Simulation summary

| Compound | Space group | System | Functional | Remark | Result | measured |
|---|---|---|---|---|---|---|
| AlAuF₄ | Cmmm | on the lattice of AgAlF4 | DFT-PBEsol | without LO-TO splitting | highest zone-center phonon frequency 709 cm-1 | - |
| ordered GaSe₀.₂₅S₀.₇₅ | P3m1 | - | PBEsol+D3 | - | volume 21.7 Å³/atom | - |
| Cd₃SeTe₂ | I4̄m2 | -1.6% biaxial strain in the (001) plane | PBE0@PBE | doubtful: the k-mesh, or the interpolation on it, may be too coarse | calculated band gap 1.97 eV | - |
| CaNiO₈V₃ | R3̄m | - | PBE+U | - | net magnetic moment 0.39 μB/atom | - |
| GeSiN2O | Cm | - | PET-OMat-S (machine-learned potential) | - | volume 13.0 Å³/atom | - |
| ordered Cd₀.₇₅Zn₀.₂₅S | P4̄3m | +0.5% biaxial strain in the (001) plane | DFT-PBEsol | - | volume 23.3 Å³/atom | - |
| CSi₂Te₈Zr | P3m1 | - | PBE+D3(BJ) | - | formation energy 0.69 eV/atom | - |
| BaGeF6 | R-3m | +0.8% biaxial strain in the (0001) plane | MACE-MPA-0 (machine-learned potential) | - | energy relative to the unstrained cell 0.558 meV/atom; mean in-plane stress, positive in tension 0.741 GPa | - |
| F₂GeO₄V₂ | Pnma | -2% biaxial strain in the (100) plane | DFT-PBEsol | - | volume 11.0 Å³/atom | unstrained F2GeO4V2 (Pnma): volume = 11.33 Å³/atom (diffraction) |
| Au₃Mn₂Rh₃ | P4̄m2 | - | DFT-PBEsol | - | volume 14.7 Å³/atom | - |
| Ba₃FeO₉V₂ | P6₃/mmc | - | PBE+U | - | net magnetic moment 0.27 μB/atom | - |
| IScTe | - | two-dimensional crystal | PET-OMat-S (machine-learned potential) | - | mean in-plane Young's modulus of the sheet 32.62 N/m | - |